DFT results

* Cd₂Si₂P₃As in C2, #5: r2SCAN+D3(BJ)-ATM (remark: doubtful: it includes the strain energy of another functional's geometry) E_f -0.26 eV per atom
* V₂LuErO₈ in I4̄, #82: HSE magnetic moment per atom 0.25 μB per atom
* AuIn in I41/amd: PET-MAD-S 1.6 (machine-learned potential) min. optical phonon freq. at Γ (imag. as negative) 23.19 cm^-1
* ordered Zn₀.₅Cd₀.₅S in P4̄m2, #115: LDA (remark: doubtful: it includes the strain energy of another functional's geometry) E_mix (ref. ZnS and CdS, both F4̄3m) 16.04 meV per atom
* ScGa5N6 in P3m1: r²SCAN (remark: without LO-TO splitting) highest phonon wavenumber at q = 0 (without LO–TO splitting) 742 cm^-1
* LiSrBi in P63/mmc: SOGGA11 hole effective mass mh* harmonically averaged over directions 0.203 m₀, VRH shear modulus G 24.27 GPa, VRH Young's modulus 57.04 GPa, elastic modulus C11 72.13 GPa, elastic modulus C12 13.68 GPa
* AuScGe in F4̄3m, #216, uniaxially strained by +1.6% along [111]: GGA-PBEsol average volume per atom 19.9 Å^3/atom; vs experimental value: unstrained AuScGe (P63mc): volume = 18.34 Å³/atom (diffraction)
* InAlAsSb in Pmm2: r²SCAN average volume per atom 28.7 Å^3/atom